Computed values

| compound | space group | system | measured | functional | remark | ΔH_f [eV atom⁻¹] |
|---|---|---|---|---|---|---|
| S2 Se4 Sn2 V1 | Cm, #8 | nanosheet, 1 monolayer | - | HSE06+D3(BJ) | doubtful: it includes the strain energy of another functional's geometry | -0.40 |
| Mg6 Sc5 Zr3 | Amm2, #38 | - | - | r2SCAN meta-GGA | - | -0.05 |
| ordered AgZn2Al0.5Ga0.5O4 | Amm2, #38 | - | - | HSE06 hybrid DFT | - | -1.56 |
| RbHS | R3m | - | RbHS (R-3m): formation enthalpy -268.2 kJ/mol, or -0.9266 eV/atom (298 K) | r2SCAN+D3(BJ) | - | -0.96 |
| Hf3Nb3Pd4Al6 | Amm2 | - | - | r2SCAN meta-GGA | - | -0.41 |
| ordered Cs2SeTe0.5S1.5 | P1, #1 | - | - | MACE-MPA-0 (machine-learned potential) | - | -0.81 |
| Sc3 Se1 | I-4, #82 | - | - | r2SCAN meta-GGA | - | -0.85 |
| Hf2 N2 Ti1 | C2/m, #12 | - | - | SevenNet-0 (machine-learned potential) | - | -1.52 |
| Hf8SbAs3 | Amm2 | - | - | PET-MAD-S 1.6 (machine-learned potential) | - | -0.70 |
| ordered InAs0.4Sb0.6 | Cm, #8 | - | - | PET-MAD-S 1.6+D3(BJ) (machine-learned potential) | - | -0.26 |
| Au1 Bi1 Ca2 | Fm-3m, #225 | - | - | r2SCAN meta-GGA | - | -0.93 |
| rock-salt strontium monosulfide | Fm-3m, #225 | - | formation enthalpy -108.1 kcal/mol (NaCl type) | AM05 | doubtful: it includes the strain energy of another functional's geometry | -2.26 |
| CeSbTe | P4/nmm | - | - | DFT-LDA | doubtful: it includes the strain energy of another functional's geometry | -1.10 |
| Ti3Al | Pmmn | - | Ti3Al (P63/mmc): formation enthalpy -100 kJ/mol | HSE06 hybrid DFT | doubtful: it includes the strain energy of another functional's geometry | -0.29 |
| Ge1 Ir6 Zn5 | Cmmm, #65 | - | - | r2SCAN meta-GGA | - | -0.25 |
| ordered Hf2.5Ti0.5Ni2Zn | I4/mmm, #139 | - | - | DFT (PBEsol) | - | -0.32 |
| Au3 In5 Sb1 | Imm2, #44 | - | - | DFT (PBEsol) | - | -0.21 |
| Cr3 N8 Ti5 | P4mm, #99 | - | - | DFT (PBEsol) | - | -1.40 |
| ordered Cs0.5K0.25Rb0.25InO | P1, #1 | - | - | HSE06 hybrid DFT | - | -1.07 |
| Fe1 Ni1 Sn2 V2 | I-42d, #122 | - | - | DFT (PBEsol) | - | -0.14 |
| In3Ga2P5 | C2 | - | - | r2SCAN meta-GGA | - | -0.42 |
| ordered Ga0.6Al0.4P0.8Sb0.2 | Imm2, #44 | - | - | HSE06 hybrid DFT | - | -0.48 |
| praseodymium tetraboride | P4/mbm, #127 | - | - | MACE-MPA-0 (machine-learned potential) | - | -0.56 |
| S4 Se2 Ta1 W2 | Cm, #8 | nanosheet, 1 monolayer | - | r2SCAN+D3(BJ) | - | -0.87 |
| bismuth tungsten oxide | Aea2, #41 | - | Bi2WO6 (Pca21): formation enthalpy -1441 kJ/mol (oxide-melt solution calorimetry) | SCAN | doubtful: it includes the strain energy of another functional's geometry | -1.80 |
| Rh3 Sn4 | C2/m, #12 | - | - | SCAN+rVV10 | doubtful: it includes the strain energy of another functional's geometry | -0.43 |
| CdZn2S3 | R3m | - | - | vdW-DF2 | doubtful: it includes the strain energy of another functional's geometry | -0.84 |
| Cs1 Lu1 Te2 | R-3m, #166 | - | - | DFT (PBEsol) | - | -1.32 |
| BaIr2B2 | I4/mmm | - | - | PET-MAD-S 1.6 (machine-learned potential) | - | -0.63 |
| Ge1 S5 Sc5 | C2/m, #12 | - | - | r2SCAN+D3(BJ)-ATM | - | -2.07 |
| Rh5Si3 | Pbam | - | - | rMS-RPBEl | doubtful: it includes the strain energy of another functional's geometry | -0.78 |
| CsUO3Cl | P21/m | - | - | DFT (PBEsol) | - | -2.75 |